Calculated properties

(101)-oriented tetragonal IrZr2 surface (I4/mcm, No. 140), d_slab = 10.6 Å
functional: PET-OMAD-S (machine-learned potential)
E_surf: 1.81 J/m²

(0001)-oriented Ni3Ti-type Pd3Ti surface, d_slab = 6.8 Å
functional: MEAM (force field)
E_surf: 2.02 J/m²

(111)-oriented face-centered cubic ruthenium metal surface, d_slab = 15.4 Å
functional: DFT (PBE)
mean nearest-neighbour (NN) spacing: 2.644 Å
film thickness measured between the outermost atomic centers: 13.04 Å
minimum atomic pair distance r_min: 2.609 Å

InGaZnO4 (R3m), (11-20) surface, 8.2 Å film
functional: hybrid DFT (HSE06)
calculated bandgap energy: 3.14 eV
experiment: bulk InGaZnO4 (R-3m): band gap 3.5 eV (single crystal)

(10-10)-oriented rhombohedral CoRh surface (R-3m, No. 166), d_slab = 6.1 Å
functional: DFT (PBEsol)
remark: doubtful: it includes the strain energy of another functional's geometry
E_surf: 2.84 J/m²

(110)-oriented half-Heusler AuSnY surface (F-43m, No. 216), d_slab = 4.7 Å
functional: DFT (r2SCAN)
E_surf: 1.21 J/m²

cubic BeCo2Ti (Fm-3m, No. 225)
functional: DFT (PBE)
lattice parameter a: 5.580 Å
D_calc: 6.680 g cm⁻³
mean nearest-neighbour (NN) spacing: 2.416 Å
minimum atomic pair distance r_min: 2.416 Å

scrutinyite (lead(IV) oxide), (100) surface plane, d_slab = 7.6 Å
functional: PET-OMat-S+D3(BJ) (machine-learned potential)
E_surf: 1.29 J/m²

(11-20)-oriented trigonal CrSe2Ti surface (P-3m1, No. 164), d_slab = 5.4 Å
functional: PET-OMat-S (machine-learned potential)
E_surf: 0.65 J/m²

(10-10)-oriented wurtzite aluminium phosphide surface (P63mc, No. 186), d_slab = 6.7 Å
functional: hybrid DFT (HSE06)
valence band maximum below the vacuum level: 6.26 eV

cubic Ag4Mg3Sc (Im-3m, No. 229)
functional: DFT (PBE)
isotropic aggregate VS: 1.986 km/s
θD^el: 248.2 K

hexagonal BN (boron nitride) (P-6m2, No. 187), sheet, 2-layer-thick film
functional: optB86b-vdW
remark: doubtful
electron affinity (EA): 1.68 eV
experiment: BN (cubic, F-43m): electron affinity -0.3 eV

(010)-oriented monoclinic GeN4Si2 surface (P21/m, No. 11), d_slab = 4.4 Å
functional: DFT-LDA
remark: doubtful: it includes the strain energy of another functional's geometry
E_surf: 3.02 J/m²

LiNbO3-type magnesium metasilicate
functional: MACE-MPA-0 (machine-learned potential)
Voigt–Reuss–Hill shear modulus: 133.8 GPa
Young's modulus (Voigt–Reuss–Hill average): 332.8 GPa
C11: 447.0 GPa
C12: 151.6 GPa
C13: 99.82 GPa
C33: 367.6 GPa
experiment: MgSiO3 (Pnma): shear modulus 177 GPa (Brillouin scattering); MgSiO3 (phase not stated): Young's modulus 90 GPa (ceramic)

ε-TiH2 (I4/mmm), (101) surface, 5.1 Å film
functional: LDA (VWN)
average DOS within approximately ±0.2 eV of the Fermi level: 0.730 states/eV per atom

trigonal PbBr2 (lead(II) bromide) (P3m1, No. 156)
functional: DFT-LDA
calculated Eg (direct): 2.272 eV
experiment: PbBr2 (Pnma): band gap 4.1 eV (8 K, two-photon excitation spectroscopy)

(110)-oriented beta-MnNi surface, d_slab = 6.1 Å
functional: vdW-DF2
remark: doubtful: it includes the strain energy of another functional's geometry
E_surf: 1.59 J/m²

portlandite (CaH2O2), sheet, 3-layer-thick film
functional: r²SCAN+D3(BJ)
thickness between the outermost atoms: 13.79 Å
average interlayer spacing: 4.784 Å

NaLiNb2O6 (R3), Ti substituting for Nb (site 1 of 2), 25% Ti
functional: PBE+U
total spin moment per cell: 1 μ_B
largest local spin magnetic moment μ_spin: 0.187 μ_B

Ga8P3As3Sb2 (Pm), neutral P vacancy (site 3 of 3), 32-atom cell
functional: DFT (r2SCAN)
average nearest-neighbor outward relaxation at the defect site: -0.069 Å
maximum host-atom displacement: 0.561 Å

cubic Si2C (disilicon carbide) (Fd-3m, No. 227), (001) surface plane, d_slab = 8.1 Å
functional: DFT (PBEsol)
work function: 4.02 eV

rhombohedral ordered Mg0.6Zn0.4O (R-3m, No. 166), neutral vacancy on the Zn sublattice, 40-atom host supercell
functional: DFT (PBE)
average nearest-neighbor outward relaxation at the defect site: 0.089 Å
maximum host-atom displacement: 0.100 Å

CaCd2As2 (P-3m1), (11-20) surface, 6.6 Å film
functional: hybrid DFT (HSE06)
valence band maximum below the vacuum level: 4.64 eV

AlIn3Se4 (P1), sheet, 2 layers
functional: r²SCAN+D3(BJ)
mean nearest-neighbour (NN) spacing: 2.539 Å
thickness between the outermost atoms: 8.334 Å
average interlayer spacing: 5.032 Å